Computed values

LiSrHfNbO6 [F-43m, No. 216] was studied in WC, where its atomic volume equals 13.0 Å3/atom.

Within r²SCAN, UAu2Si2 [P4/nmm, No. 129] (remark: not the ground state; doubtful: it includes the strain energy of another functional's geometry) is found to have a ΔEf of -0.31 eV per atom.

Within PET-OMAD-S (machine-learned potential), Zr4N3 [Cmmm] (-1.2% biaxial strain in the (001) plane) is found to have an atomic volume of 13.3 Å3/atom.

Within r²SCAN+rVV10, SnPt2S2Se4 [P3m1, No. 156] is found to have an average DOS within approximately ±0.2 eV of the Fermi level of 0.086 states/eV per atom.

Within GW (G0W0@PBE), HfSnSe4 [P-3m1, No. 164] (ε_biax = -1% in the (0001) plane) is found to have a calculated minimum direct band gap of 1.545 eV.

Within GGA-PBEsol, Cs3NbO4 [I-42m, No. 121] is found to have a total (electronic + ionic) dielectric constant of 7.3.

In the lab, unstrained MgSiO3 (R-3) shows a volume of 8.75 Å³/atom (diffraction). Within HSE, akimotoite (MgSiO3) (ε_[1-100] = -4.5%, uniaxial) is found to have an atomic volume of 8.5 Å3/atom.

TaRuCoPt [Pmmm] was studied in BEEF-vdW, where its atomic volume equals 14.3 Å3/atom.

Within LDA, KRuBi2O6 [R3, No. 146] ((0001)-plane biaxial strain: -3.6%, cell clamped out of plane) is found to have a net spin moment of 0.00 μB per atom.

Within r²SCAN+D3(BJ), BClBrI [P21/m, No. 11] (ε_biax = -1% in the (010) plane) is found to have an atomic volume of 32.2 Å3/atom.

Within r²SCAN, NiCu3O6 [Cmmm, No. 65] is found to have an atomic volume of 9.7 Å3/atom.

Ta8V [I4/mmm] was studied in GGA-PBEsol, where its average DOS within approximately ±0.2 eV of the Fermi level equals 1.368 states/eV per atom.